{"formula": "BeCoNiGe", "sg": "F-43m", "case": "(110) surface, 5.8 Å film", "xc": "PBEsol", "calculated band gap [eV]": 0.0}
{"formula": "CdSiS₃", "sg": "P3m1, #156", "case": "nanosheet, 2-layer", "xc": "r²SCAN+D3(BJ)", "calculated band gap [eV]": 0.0}
{"formula": "ThCu2Ge2", "sg": "I4/mmm", "case": "(100) surface, 6.2 Å film", "xc": "r2SCAN", "calculated band gap [eV]": 0.0}
{"formula": "PdPtCl4", "sg": "Pc", "xc": "HSE06@PBE", "calculated band gap [eV]": 2.2}
{"formula": "HfZrN2", "sg": "R-3m", "case": "(10-10) surface, 5.5 Å film", "xc": "r2SCAN", "calculated band gap [eV]": 0.0}
{"formula": "scandium chloride (ScCl₃)", "sg": "R-3, #148", "xc": "LDA", "calculated band gap [eV]": 3.4}
{"formula": "wurtzite AlAs", "case": "(10-10) surface, 13.9-Å-thick slab", "xc": "HSE03", "calculated band gap [eV]": 2.0, "measured": "bulk AlAs (F-43m): band gap = 2.16 eV (298 K)"}
{"formula": "Hg₂SSe", "sg": "P3m1, #156", "case": "(11-20) surface, 8.5-Å-thick slab", "xc": "HSE06", "calculated band gap [eV]": 1.7}
{"formula": "Al2Ga2As3Sb", "sg": "Pmm2", "xc": "HSE03", "calculated band gap [eV]": 1.0}
{"formula": "Bi₂Sb₂SeTe₅", "sg": "C2/m, #12", "case": "nanosheet, 2-layer", "xc": "r²SCAN+rVV10", "calculated band gap [eV]": 0.5}
{"formula": "HfSnS4", "sg": "P21", "case": "(100) surface, 6.2 Å film", "xc": "HSE06@PBE", "calculated band gap [eV]": 2.5}
{"formula": "Janus SnSSe", "xc": "revPBE+D3(BJ)", "calculated band gap [eV]": 0.8, "measured": "SnSSe (alloy, P-3m1): band gap = 1.59 eV (nanostructure, diffuse reflectance)"}
{"formula": "Ca2SbBr", "sg": "P-6m2", "case": "(11-20) surface, 10.6 Å film", "xc": "PBE+D3(BJ)", "calculated band gap [eV]": 1.2}
{"formula": "Ti2WNiSi4", "sg": "Pm", "xc": "PBEsol", "calculated band gap [eV]": 0.0}
{"formula": "intermetallic Ni₂AgIn", "sg": "P-6m2, #187", "xc": "r2SCAN", "calculated band gap [eV]": 0.0}
{"formula": "K2PtSi2", "sg": "P-3m1", "xc": "PBEsol", "calculated band gap [eV]": 0.0}